TiAlN2 (P4/nmm, no. 129); SCAN; theoretical band gap 0.00 eV
Hf2TiC2N (P-3m1, no. 164); r²SCAN; density of states within about 0.2 eV of the Fermi level 0.166 states/eV per atom
TaNb3Ru4Sb4 (P-43m, no. 215); PET-OMAD-S (machine-learned potential); shear modulus (Hill average) 60.64 GPa; Young's modulus (Hill average) 162.8 GPa; highest zone-centre vibration of the computed cell 234.1 cm⁻¹; energy of mixing from TaRuSb and NbRuSb in the F-43m structure -1.171 meV/atom; Poisson's ratio (Hill average) 0.343; longitudinal speed of sound in a polycrystal 5.091 km/s
WNbC (R3m, no. 160), lattice fixed to that of WMoC; PW91; density of states within about 0.2 eV of the Fermi level 0.575 states/eV per atom; mean Fermi velocity 5.480 10⁵ m/s
magnesium antimonide (Mg3Sb2) (P-3m1, no. 164), under an applied pressure of 1 GPa; GGA-PBEsol; change in volume -2.095 %
hexagonal lanthana (P-3m1, no. 164), -3.6% [0001] uniaxial strain; WC; hole mass (harmonic mean over directions) 1.633 m_e
LaAgSb2 (P4/nmm, no. 129), under an applied pressure of 8 GPa; PET-OMAD-S (machine-learned potential) (remark: without LO-TO splitting); highest zone-center phonon frequency 183 cm-1; vs expt.: LaAgSb2 (P4/nmm) at ambient pressure: highest zone-centre phonon 151 cm⁻¹ (single crystal, 295 K, Raman)
WTiC2 (Pmm2, no. 25); r²SCAN (remark: without LO-TO splitting); highest zone-center phonon frequency 642 cm-1
ordered Sc0.5In0.5N (P3m1, no. 156), +3.6% equibiaxial strain in (0001); HSE; theoretical smallest direct gap 1.906 eV
LaNi2B2C (I4/mmm); PET-OMat-S (machine-learned potential); formation energy -0.46 eV/atom
ZrTiC (R3m, no. 160); r²SCAN; formation energy -0.74 eV/atom
otavite (CdCO3) (R-3c); GGA-PBEsol; elastic constant C13 78.95 GPa; elastic constant C33 101.7 GPa; elastic constant C44 34.94 GPa; Poisson's ratio (Hill average) 0.347; longitudinal speed of sound in a polycrystal 5.486 km/s; transverse speed of sound in a polycrystal 2.652 km/s
rock-salt HfN (Fm-3m), -0.8% uniaxial strain along [110]; GGA-PBEsol; density 14.07 g/cm³; mean distance to the nearest neighbour 2.246 Å; shortest distance from Hf to its first shell of neighbours 2.246 Å; longest distance from Hf to its first shell of neighbours 2.252 Å; mean transverse strain 0.223 %; vs expt.: unstrained HfN (fcc, Fm-3m): density 13.84 g/cm³ (theoretical density)
YAg2B2C (I4/mmm, no. 139); r²SCAN (remark: without LO-TO splitting); highest zone-center phonon frequency 1451 cm-1
fergusonite lanthanum niobate, under an applied pressure of 4 GPa; GGA-PBEsol; volume 13.2 Å³/atom; vs expt.: LaNbO4 (C2/c) at ambient pressure: volume 13.85 Å³/atom (diffraction)
ε-ZrH2 (I4/mmm); PET-MAD-S 1.6 (machine-learned potential) (remark: doubtful: it relaxed to a cell whose proportions differ from the given one's by over 8%); elastic constant C44 53.21 GPa; Poisson's ratio (Hill average) 0.361; longitudinal speed of sound in a polycrystal 4.949 km/s; transverse speed of sound in a polycrystal 2.305 km/s; elastic Debye temperature 365.8 K
Sc2InAlN4 (R-3m, no. 166); PET-OMAD-S (machine-learned potential); formation energy -1.27 eV/atom
CaF2-type cobalt disilicide, +1.5% [001] uniaxial strain; WC; density of states within about 0.2 eV of the Fermi level 0.339 states/eV per atom; mean Fermi velocity 7.513 10⁵ m/s
O3-NaScO2, +2% equibiaxial strain in (0001); GGA-PBEsol; volume 12.0 Å³/atom; vs expt.: unstrained NaScO2 (R-3m): volume 11.77 Å³/atom (diffraction)
antifluorite lithium selenide (Fm-3m, no. 225); GGA-PBE; volume 18.1 Å³/atom; vs expt.: volume 18.05 Å³/atom (diffraction)
ordered Mg0.5Zn0.5Te (P-4m2, no. 115), (001)-plane biaxial strain: -4.5%, cell clamped out of plane; GGA-PBEsol; mean distance to the nearest neighbour 2.600 Å; shortest distance from Mg to its first shell of neighbours 2.687 Å; longest distance from Mg to its first shell of neighbours 2.687 Å
sphalerite (zinc sulphide), under an applied pressure of 10 GPa; GGA-PBEsol; elastic constant C44 46.57 GPa; Poisson's ratio (Hill average) 0.381; longitudinal speed of sound in a polycrystal 5.934 km/s; transverse speed of sound in a polycrystal 2.606 km/s; elastic Debye temperature 338.4 K; vs expt.: ZnS (F-43m) at ambient pressure: longitudinal speed of sound 5.4 km/s (from the elastic moduli and density), transverse speed of sound 2.78 km/s (from the shear modulus and density); ZnS (cubic ZnS structure, F-43m) at ambient pressure: C44 46.2 GPa; ZnS (sphalerite, F-43m) at ambient pressure: Poisson's ratio 0.29 (CVD material); ZnS (zincblende, F-43m) at ambient pressure: Debye temperature 339 K (calorimetric, low-temperature limit)
zinc-blende cadmium telluride (F-43m, no. 216); PBE+D3(BJ)+SOC; mean electron effective mass 0.05 m_e; vs expt.: electron mass 0.1 m_e (zincblende, 300 K)
BeZnS2 (P-4m2, no. 115), -1.2% [001] uniaxial strain; MACE-MPA-0 (machine-learned potential); energy relative to the unstrained cell 0.579 meV/atom; uniaxial stress, positive in tension -0.890 GPa
AlB2-type TaB2 (P6/mmm); GGA-PBEsol; density 12.42 g/cm³; mean distance to the nearest neighbour 1.995 Å; lattice constant a 3.085 Å; lattice constant c 3.286 Å; mean distance from the Ta site to its 12 nearest neighbours 2.423 Å; vs expt.: density 12.38 g/cm³, a = 3.098, c = 3.227 Å (AlB2 type)
VW3N4 (P-6m2, no. 187); GGA-PBE; density of states within about 0.2 eV of the Fermi level 0.426 states/eV per atom
ordered Sn0.5Ge0.5 (F-43m, no. 216), +1.5% equibiaxial strain in (001); PET-OMAD-S (machine-learned potential); volume 28.9 Å³/atom
ordered Mg0.5Zn0.5Se (P3m1, no. 156); MS2 (remark: without LO-TO splitting); highest zone-center phonon frequency 300 cm-1
NaTlO2 (R-3m, no. 166); PET-MAD-S 1.6 (machine-learned potential); volume 13.4 Å³/atom
AlPSe4 (I-4, no. 82); PBE0; theoretical band gap 2.77 eV
zircon lutetium orthovanadate; HSE; theoretical band gap 4.45 eV; vs expt.: band gap 3.8 eV (single crystal)
AlB2-type lutetium diboride (P6/mmm, no. 191); PET-MAD-S 1.6 (machine-learned potential); volume 11.0 Å³/atom; vs expt.: volume 11.26 Å³/atom (diffraction)